DFT results

Formula, Symmetry, System, Functional, Remark, Result, expt.
hexagonal VCo3, P6_3/mmc, -, vdW-DF2, -, formation energy -0.2 eV/atom, -
rocksalt europium sulfide, -, -, DFT (LDA), -, formation energy -2.3 eV/atom, "formation enthalpy = -451.9 kJ/mol (cubic, 298 K)"
CsCl-type MgAg, -, -, DFT-r2SCAN, -, isotropic shear modulus 32.2 GPa; isotropic Young's modulus 83.9 GPa; isotropic Poisson's ratio 0.303; elastic constant C11 90.0 GPa; elastic constant C12 61.2 GPa; elastic constant C13 61.2 GPa, "C11 = 85 GPa, C12 = 56.35 GPa (beta', single crystal, 300 K)"
β-potassium sulfate, -, -, vdW-DF-cx, -, bulk modulus 30 GPa, -
marcasite iron ditelluride, -, -, optB86b-vdW, -, volume 21 Å³/atom, volume = 21.44 Å³/atom (diffraction)
Ti2InC MAX phase, -, -, DFT-r2SCAN, -, lattice constant a 3.132 Å; lattice constant c 14.138 Å, "a = 3.13, c = 14.06 Å (MAX phase)"
half-Heusler HfPtSn, -, -, HSE06+D3, -, lattice constant a 6.261 Å, a = 6.31 Å (diffraction)
inverse perovskite lithium barium fluoride, -, -, PBE0, -, static dielectric constant 16, static permittivity = 11.71 (cubic)
tetragonal zinc arsenide, P4_2/nmc, -, revTPSS, -, formation energy 0.0 eV/atom, formation enthalpy = -136 kJ/mol
stibnite antimony trisulfide, Pnma, -, "optB86b-vdW, Reuss's bound, as under hydrostatic pressure", -, bulk modulus 28 GPa, bulk modulus = 26.9 GPa (pressure-volume equation of state)
CsCl-type HfRh, -, -, r2SCAN+D4, -, formation energy -0.8 eV/atom, formation enthalpy = -191.6 kJ/mol (experimental value quoted from Topor and Kleppa)
monoclinic cesium bismuth telluride, C2/m, -, DFT-PBEsol, -, volume 36 Å³/atom, "volume = 36.49 Å³/atom (293 K, diffraction)"
zincblende copper(I) chloride, F-43m, -, vdW-DF2, -, computed least direct gap 0.34 eV, band gap = 3.4 eV
orthorhombic K4Nb2S11, Pca2_1, -, optB88-vdW, -, lattice constant a 13.171 Å; lattice constant b 7.420 Å; lattice constant c 17.926 Å, "a = 13.107, b = 7.471, c = 17.966 Å (293 K, diffraction, on the paper's own axes)"
spinel cadmium chromium sulfide, -, -, r2SCAN+rVV10, -, net magnetic moment 0.9 μB/atom, saturation moment per atom = 0.843 μB (spinel)
alpha-chromia, -, -, r2SCAN+D4, the highest polar mode's, TO phonon at Γ 624 cm⁻¹, -
orthorhombic Sr2SnS3F2, Pnma, -, r2SCAN+rVV10, -, cohesive energy 4.76 eV per atom, -
CdI2-type TiCl2, P-3m1, -, r2SCAN+D3, in its own antiferromagnetic order, net magnetic moment 0.0 μB/atom, -
α-SrSiO3, C2/c, -, RPBE, -, lattice constant a 12.660 Å; lattice constant b 7.336 Å; lattice constant c 11.096 Å; cell angle β 111.75 degrees, "a = 12.305, b = 7.129, c = 10.861 Å (single crystal, single-crystal diffraction, on the paper's own axes)"
V2C, Pbcn, -, SCAN, -, longitudinal speed of sound 8.61 km/s; transverse speed of sound 4.65 km/s; Debye temperature 701 K, "V2C (phase not stated): Debye temperature = 490 K (calorimetric, low-temperature specific heat)"
NbFeSb, F-43m, -, optB88-vdW, -, isotropic shear modulus 77.9 GPa; isotropic Young's modulus 202 GPa; isotropic Poisson's ratio 0.298; elastic constant C11 309 GPa; elastic constant C12 95.3 GPa; elastic constant C13 95.3 GPa, -
barite-type lead sulfate, -, -, PBE0, -, lattice constant a 8.530 Å; lattice constant b 5.482 Å; lattice constant c 7.062 Å, "a = 8.48 Å (synchrotron powder XRD, on the paper's own axes)"
hcp magnesium, -, -, r2SCAN+D4, -, isotropic shear modulus 22.6 GPa; isotropic Young's modulus 57.1 GPa; isotropic Poisson's ratio 0.263; elastic constant C11 69.9 GPa; elastic constant C12 30.0 GPa; elastic constant C13 21.4 GPa, "shear modulus = 17.3 GPa (A3, 298 K), Young's modulus = 45 GPa (hcp, 298 K), Poisson's ratio = 0.29 (polycrystal, 295 K), C11 = 59.7 GPa (hexagonal, single crystal, 293 K, ultrasonic), C12 = 25.61 GPa (hcp, single crystal, 300 K, adiabatic), C13 = 21.4 GPa (single crystal, 298 K, adiabatic, ultrasonic pulse)"
monoclinic lead sesquioxide, P2_1/c, -, vdW-DF-cx, -, formation energy -1.0 eV/atom, formation enthalpy = -491.7 kJ/mol (298 K)
CaTi2O4-type magnesium chromite, -, -, DFT-PBE, -, lattice constant a 2.832 Å; lattice constant b 9.605 Å; lattice constant c 9.771 Å, "a = 2.851, b = 9.489, c = 9.679 Å (powder, X-ray diffraction, on the paper's own axes)"
monoclinic tantalum trichloride, C2/m, -, LAK, in its own antiferromagnetic order, net magnetic moment 0.0 μB/atom, -
rocksalt sodium chloride, Fm-3m, -, revPBE+D3, -, electronic permittivity 2.48, electronic permittivity = 2.32 (squared refractive index extrapolated from visible to infinite wavelength)
trigonal palladium thiophosphate, P-3m1, -, revTPSS, -, lattice constant a 6.958 Å; lattice constant c 7.391 Å, "a = 6.836, c = 7.239 Å (diffraction)"
perovskite potassium magnesium fluoride, -, single point on the r2SCAN geometry, "r2SCAN with independent particles and HSE06's gap, where absorption reaches 1 per μm", "by direct transitions alone, 0.30 eV above the indirect gap", computed optical gap 9.91 eV, -
hexagonal Co2Al5, P6_3/mmc, -, OFR2, -, spin moment of Co 0.00 μB, -
skutterudite iridium triarsenide, -, -, "PBEsol, Reuss's bound at 300 K, on the crystal relaxed again in that", -, bulk modulus 140 GPa, bulk modulus = 150 GPa (skutterudite)
rhombohedral rubidium metaborate, R-3c, -, revTPSS, -, computed least direct gap 4.29 eV, -